First-principles data

| crystal | symmetry | system | method | computed largest energy gap near the Fermi level [eV] | computed HOMO-LUMO gap [eV] | measured |
|---|---|---|---|---|---|---|
| ordered GaP$_{0.5}$As$_{0.5}$ | No. 1 | biaxially strained by +2% in the (010) plane ({110} in cubic notation) | r2SCAN | 1.225 | 1.225 | unstrained GaP0.5As0.5 (alloy, F-43m): band gap = 2.0 eV (300 K) |